{"compound": "Sr3MgFe2O9", "space_group": "P-3m1", "system": "-1.5% isotropic strain within the (0001) plane", "method": "r²SCAN", "calculated smallest direct gap [eV]": 1.018}
{"compound": "CsZn4N2As", "space_group": "P4/mmm", "method": "HSE06", "calculated smallest direct gap [eV]": 0.252}
{"compound": "C13H11Br2N2Sb", "space_group": "Cm", "system": "+1.6% biaxial strain in the (001) plane", "method": "evGW@r2SCAN", "calculated smallest direct gap [eV]": 4.969}
{"compound": "C7H9N", "space_group": "C2/c", "system": "P = 6 GPa", "method": "r2SCAN+D3(BJ)", "remark": "doubtful: the cell isn't fully relaxed", "calculated smallest direct gap [eV]": 3.747}
{"compound": "beta-Al2TiO5", "method": "GLLB-SC", "calculated smallest direct gap [eV]": 5.312}
{"compound": "LaCuF4", "space_group": "P4/mmm", "method": "DD-r2SCANH", "calculated smallest direct gap [eV]": 4.946}
{"compound": "wurtzite GaP", "system": "+3% shear, axes [1-100] and [0001]", "method": "HSE06", "calculated smallest direct gap [eV]": 2.133, "hole mass (harmonic mean over directions) [m_e]": 0.278, "energy relative to the unstrained cell [meV/atom]": 2.679, "shear stress [GPa]": 1.406, "expt.": "GaP (wurtzite, P63mc): band gap = 2.13 eV (nanostructure, 4 K); unstrained GaP (F-43m): hole mass = 0.5 m_e (mean value)"}
{"compound": "C6H3Cl2NO2", "space_group": "P2_1/m", "method": "DSH", "calculated smallest direct gap [eV]": 5.122}
{"compound": "BaLa2SnO6", "space_group": "R-3", "method": "HSE06", "calculated smallest direct gap [eV]": 5.672, "hole mass (harmonic mean over directions) [m_e]": 1.049}
{"compound": "C4H10Cl2N10Zn", "space_group": "C2/c", "system": "+3.6% biaxial strain in the (001) plane", "method": "ωB97X", "calculated smallest direct gap [eV]": 10.44}
{"compound": "AsS2", "space_group": "C2/m", "system": "under uniaxial strain of +1% in the [010] direction", "method": "rev-vdW-DF2", "remark": "doubtful: the cell may not be fully relaxed", "calculated smallest direct gap [eV]": 1.140}
{"compound": "SnBi2ZrO6", "space_group": "R3", "system": "+4.5% shear, axes [0001] and [1-100]", "method": "HSE06", "calculated smallest direct gap [eV]": 3.022, "energy relative to the unstrained cell [meV/atom]": -0.438, "shear stress [GPa]": 0.200}